At the GGA-PBEsol level, monoclinic lithium silver nickel telluride (LiAgNiTe2) (C2/m) shows an average distance from the Ni site to its 6 nearest neighbors of 2.639 Å.

At the HSE03 level, hexagonal indium gallium sulfide (InGaS2) (P-6m2) shows a computed VBM–CBM gap of 1.75 eV.

At the optB88-vdW level, monoclinic niobium molybdenum silicide (Nb3MoSi8) (P2/m) shows a formation energy per atom of -0.32 eV/atom.

According to r²SCAN, 3R-MoSSe (-2% strain applied along the [11-20] axis) (remark: doubtful) has an electron effective mass of 0.56 m_0.

According to GGA-PBE, L11 NiCu (R-3m) has an average band velocity magnitude at EF of 3.331 10⁵ m/s.

According to rSCAN, hexagonal ReSnS2Te2 (P-6m2) has a magnetic moment per atom of 0.11 μB per atom.

At the B3PW91 level, trigonal cadmium zinc selenide (CdZnSe2) (P3m1) (+0.5% (0001) biaxial strain) shows a computed VBM–CBM gap of 1.92 eV. As measured, unstrained CdZnSe2 (alloy, F-43m) has a band gap of 2.1 eV (experimental value quoted from Adachi's 2009 compilation).

According to r²SCAN, a two-dimensional crystal of bismuth sulfide (Bi2S3) (biaxially strained in plane by -2%) has an electron effective mass of 0.17 m_0.

At the GGA-PBEsol level, orthorhombic InAlAsP (Pmm2) (ε_biax = -3% in the (001) plane, all other strains zero) shows a computed minimum vertical band gap of 1.326 eV.

According to DFT-LDA, orthorhombic ruthenium iridium niobium oxide (RuIr2NbO8) (Cmm2) has an electronic density of states near the Fermi level (within about 0.4 eV) of 0.456 states/eV per atom and a maximum site-projected spin moment of 0.000 μ_B.

At the GGA-PBEsol level, w-BN (P63mc) (+3% uniaxial strain along [11-20]) shows a total energy per atom referenced to zero strain of 14.15 meV/atom and a uniaxial stress (tension positive) of 25.41 GPa.

According to r²SCAN, trigonal magnesium indium hafnium oxide (MgIn2HfO6) (P-3m1) (+0.75% strain applied along the [11-20] axis) has a total energy per atom referenced to zero strain of 0.276 meV/atom and a uniaxial stress (tension positive) of 0.942 GPa.

At the GGA-PBE level, hexagonal Li-Au-Ag-Sn compound Li2AuAgSn2 (P-6m2) (-2% (0001) biaxial strain) shows an electronic density of states near the Fermi level (within about 0.2 eV) of 0.252 states/eV per atom.

According to HSE, cubic lead sulfide (PbS) (Fm-3m) (with the lattice vectors of PbSe) has a computed minimum vertical band gap of 1.208 eV. Experimentally, unstrained PbS (rocksalt, Fm-3m) has a smallest direct gap of 0.41 eV (300 K).

At the DFT-LDA level, Ba2NbTiO6 (P4/mmm) (+2% biaxial strain in the (110) plane) shows an electronic density of states near the Fermi level (within about 0.2 eV) of 0.196 states/eV per atom, a total energy per atom referenced to zero strain of 11.72 meV/atom and a mean in-plane normal stress in the tension-positive convention of 7.052 GPa.

At the r²SCAN level, trigonal Al4PAs2Sb (P3m1) shows a shear modulus (VRH average) of 40.99 GPa, a VRH Young's modulus of 103.4 GPa, a c11 of 131.4 GPa, a c12 of 48.12 GPa and a c13 of 33.65 GPa.

According to vdW-DF-C09, stage-2 LiC12 (-1.2% strain applied along the [1-100] axis) (remark: doubtful: it includes the strain energy of another functional's geometry) has a total energy per atom referenced to zero strain of 11.96 meV/atom.

According to PBEsol+D3(BJ), monoclinic rubidium sodium gold sulfide (RbNaAu6S4) (Cm) (remark: doubtful: it includes the strain energy of another functional's geometry) has a formation energy per atom of -0.14 eV/atom.

According to GGA-PBE, rhombohedral W-Fe compound W3Fe (R-3m) has a magnetic moment per atom of 0.55 μB per atom.

At the PET-MAD-S 1.6+D3(BJ) (machine-learned potential) level, tetragonal scandium aluminum nitride (Sc4AlN5) (I4/mmm) shows a formation energy per atom of -2.09 eV/atom.

At the GGA-PBE level, beta-quartz GeO2 (pressure: 12 GPa) shows an electron effective mass of 0.42 m_0.

According to r²SCAN, monoclinic aluminum gallium phosphide (AlGa5P6) (Cm) has a formation energy per atom of -0.56 eV/atom.

According to PBE+U, KCaCrO3 (Cmce) has a formation energy per atom of -2.32 eV/atom.

According to GGA-PBEsol, monoclinic copper indium aluminum oxide (Cu2InAlO4) (C2/m) (-0.5% (010) biaxial strain) has an a of 11.46 Å, a unit-cell edge length b of 3.067 Å, a lattice constant c of 5.398 Å, a density of 5.888 g cm⁻³, a mean distance to the closest neighbouring atom of 1.879 Å and a shortest O–neighbor distance in the first coordination shell of 1.829 Å.

At the GGA-PBE level, a two-dimensional crystal of PbPS3 (biaxially strained in plane by +4%) shows a computed VBM–CBM gap of 1.56 eV.

At the GGA-PBE level, tetragonal zirconium titanium oxide (ZrTiO4) (P-4m2) (pressure: 8 GPa) shows a volume per atom of 10.4 Å³/atom.

According to r²SCAN, hexagonal ZrSiC2 (P6_3mc) (remark: without LO-TO splitting) has a highest optical phonon frequency at Γ of 844 cm^-1.

According to GGA-PBE, tetragonal LaMnAsBi (I4/mmm) has a density of 8.044 g cm⁻³, a mean distance to the closest neighbouring atom of 2.871 Å, an a of 4.323 Å, a lattice constant c of 21.11 Å and an average distance from the La site to its 12 nearest neighbors of 3.361 Å.

At the r²SCAN level, rhombohedral scandium gallium aluminum oxide (Sc2GaAlO6) (R3) (with the lattice vectors of In2GaAlO6) shows a computed minimum vertical band gap of 4.466 eV.

At the PET-OMAD-S (machine-learned potential) level, rhombohedral tungsten tin sulfide (WSn3S8) (R-3m) (-1.6% (0001) biaxial strain) shows a volume per atom of 22.5 Å³/atom.

At the GGA-PBE level, tetragonal Au2ClBr (I4_1md) (-1.2% (001) biaxial strain) shows a volume per atom of 29.8 Å³/atom.

According to GGA-PBE, orthorhombic Hf-V-Ga compound Hf3V2Ga6 (Pmmn) has a magnetic moment per atom of 0.00 μB per atom.